First-principles data

[GGA-PBE] GdC2 (space group I4/mmm): ΔHf = -0.2 eV/atom; vs measured: formation enthalpy = -25 kcal/mol, or -0.361 eV/atom (298 K)
[B3LYP] cesium gadolinium cadmium selenide (CsGdCdSe3) (space group Cmcm): ΔHf = -1.6 eV/atom
[PET-OMat (a learned potential that was trained on PBE), at its own relaxed structure and not DFT's] Ho-Rh compound HoRh2 (space group Fd-3m): ΔHf = -0.8 eV/atom
[r2SCAN+D4] magnesium aluminium oxide spinel: ΔHf = -3.3 eV/atom; vs measured: formation enthalpy = -553 kcal/mol (spinel, 298 K)
[vdW-DF2] alpha-dysprosium sesquisulfide: ΔHf = -2.2 eV/atom
[HSE06+D3] Fe2P-type Pt2Ge: ΔHf = -0.6 eV/atom
[PBE+D3] rubidium hexafluorozirconate (space group P-3m1): ΔHf = -3.4 eV/atom
[HSE06 hybrid DFT] lithium zinc phosphide (space group F-43m): ΔHf = -0.6 eV/atom
[r2SCANh] Ni2In-type MnPtGa: ΔHf = -0.7 eV/atom
[BEEF-vdW] Tl2BiP2S7 (space group C2/c): ΔHf = -0.4 eV/atom
[DFT-LDA] holmium ferrite (space group Pnma): ΔHf = -2.8 eV/atom; vs measured: formation enthalpy = -1364 kJ/mol, or -2.828 eV/atom (298.15 K, solid-state electrochemical cells and DSC)
[GGA-PBEsol] L12 TiRh3: ΔHf = -0.6 eV/atom
[optB86b-vdW] cubic perovskite potassium trifluoromanganate: ΔHf = -2.7 eV/atom
[BEEF-vdW] C49 zirconium disilicide: ΔHf = -0.6 eV/atom; vs measured: formation enthalpy = -159 kJ/mol (C49, 298 K)
[MS2] RDP (rubidium dihydrogen orthophosphate) (space group I-42d): ΔHf = -1.8 eV/atom; vs measured: formation enthalpy = -1562.9 kJ/mol (298 K)
[SCAN] uranium trisilicide (space group Pm-3m): ΔHf = -0.2 eV/atom; vs measured: formation enthalpy = -130.5 kJ/mol, or -0.3381 eV/atom (cubic, 298 K)
[rVV10] disodium sulfite (space group P-3): ΔHf = -1.8 eV/atom; vs measured: formation enthalpy = -260.6 kcal/mol (hexagonal)
[r2SCAN meta-GGA] HgSb4S8 (space group C2/c): ΔHf = -0.3 eV/atom
[HSE06 hybrid DFT] manganese metatitanate-I: ΔHf = -2.8 eV/atom; vs measured: formation enthalpy = -1358.6 kJ/mol (pyrophanite, 298.15 K)
[r2SCAN, corrected for spin-orbit coupling] zero-dimensional perovskite tetracesium lead hexabromide: ΔHf = -1.8 eV/atom
[RPBE] UAs2 (space group P4/nmm): ΔHf = -0.6 eV/atom; vs measured: formation enthalpy = -252 kJ/mol (298 K)
[rev-vdW-DF2] zinc-blende aluminium nitride: ΔHf = -1.5 eV/atom; vs measured: AlN (P63mc): formation enthalpy = -75 kcal/mol (298 K)
[PBE+U] monoclinic molybdenum(IV) oxide: ΔHf = -2.1 eV/atom; vs measured: formation enthalpy = -588 kJ/mol (298 K)
[r2SCAN+D3] RbCoF3 (space group Pm-3m): ΔHf = -2.6 eV/atom
[optB88-vdW] schreibersite (triiron phosphide): ΔHf = -0.3 eV/atom; vs measured: formation enthalpy = -164.1 kJ/mol (298 K, relative to white phosphorus)
[vdW-DF2] La-Rh compound LaRh (space group Cmcm): ΔHf = -0.9 eV/atom; vs measured: formation enthalpy = -113 kJ/mol (298 K, high temperature calorimetry)
[RPBE] 211 MAX phase Nb2AlC: ΔHf = -0.5 eV/atom
[DFT-LDA] cubic perovskite calcium zirconium trioxide: ΔHf = -3.4 eV/atom; vs measured: CaZrO3 (Pnma): formation enthalpy = -1776 kJ/mol (powder, 298.15 K, hydrofluoric acid solution calorimetry)
[revTPSS] Na2In2GeSe6 (space group Cc): ΔHf = -0.7 eV/atom
[GGA-PBEsol] Cs2Sb (space group Pnma): ΔHf = -0.4 eV/atom
[revPBE+D3] dipotassium tetraborate (space group P-1): ΔHf = -2.4 eV/atom; vs measured: K2B4O7 (phase not stated): formation enthalpy = -796.9 kcal/mol (polycrystal, 298 K, solution calorimetry)
[BEEF-vdW] bismuth oxyselenide (space group I4/mmm): ΔHf = -1.0 eV/atom; vs measured: formation enthalpy = -438 kJ/mol (give or take 0.035, at 298 K, from decomposition pressures)